First-principles data

* TiTaNb2Co4 (Amm2), +0.8% uniaxial strain along [001]: PET-MAD-S 1.6 (machine-learned potential) E_strained − E_unstrained 0.491 meV/atom, uniaxial tensile stress (negative in compression) 1.423 GPa
* WMoO6 (Imma), +1% biaxial strain in the (100) plane: DFT-r2SCAN volume 14 Å³/atom
* LaCsCl4 (R-3m, no. 166), at 1.5 GPa: rSCAN volume 32 Å³/atom
* AlGaLi2O4 (C2/m, no. 12): rSCAN volume 8 Å³/atom
* Ga2PSb (P-4m2, no. 115): DFT-PBE (remark: doubtful) shear modulus (VRH average) 33.29 GPa, E_Hill 83.25 GPa, single-crystal elastic constant C11 101.7 GPa, single-crystal elastic constant C12 27.66 GPa, single-crystal elastic constant C13 37.57 GPa, single-crystal elastic constant C33 91.33 GPa
* Ni3Co5Fe8 (P2/m, no. 10), +1.6% biaxial strain in the (001) plane, other dimensions held: DFT-PBEsol total magnetic moment per atom 2.1 μB/atom
* PtZrS4 (P2/m, no. 10), -3% biaxial strain in the (100) plane: PBE0@PBE computed E_g 1.6 eV
* dipotassium disilicate (I4_1/a, no. 88), +2% biaxial strain in the (110) plane, other dimensions held: DFT-PBEsol computed E_g 4.3 eV
* Ge3Si3N8 (Imm2, no. 44), -1.5% uniaxial strain along [100]: PET-OMat-S (machine-learned potential) volume 9 Å³/atom
* Zr4Hf2CO5 (P3m1, no. 156), on the lattice of Hf2Zr4CN5: DFT-PBEsol D(E) averaged from about 0.4 eV below to about 0.4 eV above E_F 0.404 states/eV per atom
* K2ClBr (C2/m, no. 12), +6.75% shear strain between [100] and [010]: DFT-r2SCAN electron effective mass m* 0.42 m_0
* ZrHf2S3Se3 (P3m1, no. 156), +0.75% biaxial strain in the (0001) plane: r2SCANh computed E_g 1.1 eV
* Zn5Cd3S8 (P3m1, no. 156): DFT-r2SCAN orientationally averaged effective hole mass (harmonic average) 0.638 m_0
* rhombohedral potassium metaniobate, started as R3c: SevenNet-0 (machine-learned potential) volume 14 Å³/atom; vs measured: KNbO3 (P4mm): volume 12.98 Å³/atom (diffraction)
* Bi2NbTa (Cm, no. 8): PET-OMAD-S (machine-learned potential) incompressibility 117 GPa
* rock-salt aluminium arsenide: DFT-PBEsol crystallographic density D_x 4.669 g/cc, mean nearest-neighbour distance 2.627 Å, lattice parameter a 5.253 Å, minimum Al–neighbor distance d_min 2.627 Å; vs measured: AlAs (F-43m): density 3.79 g/cm³ (298 K)
* VMoS4 (P-6m2, no. 187), -2.4% biaxial strain in the (0001) plane: DFT-r2SCAN total magnetic moment per atom 0.2 μB/atom
* WRe (Cmmm), -1% biaxial strain in the (100) plane: EAM (force field) (remark: without LO-TO splitting) highest phonon wavenumber at q = 0 (without LO–TO splitting) 226 cm^-1
* GeTiO2Se (Pmm2): vdW-DF-cx volume 16 Å³/atom
* titanium disulphide (Fm-3m, no. 225), at 4 GPa: DFT (LDA) (remark: doubtful: it includes the strain energy of another functional's geometry) relative enthalpy ΔH vs. the P42/nmc polymorph 71.47 meV/atom
* RuFe2Mn3As3 (Amm2, no. 38): DFT-PBE longest center-to-vertex distance in the Mn coordination polyhedron 2.881 Å
* Mn3Hg2O8 (C2/m, no. 12): DFT-PBEsol formation energy -1.3 eV/atom
* InAlYN3 (P3m1, no. 156): DFT-PBEsol volume 12 Å³/atom
* Ag2ZnMn3O8 (R-3m): PBE+U total magnetic moment per atom 0.6 μB/atom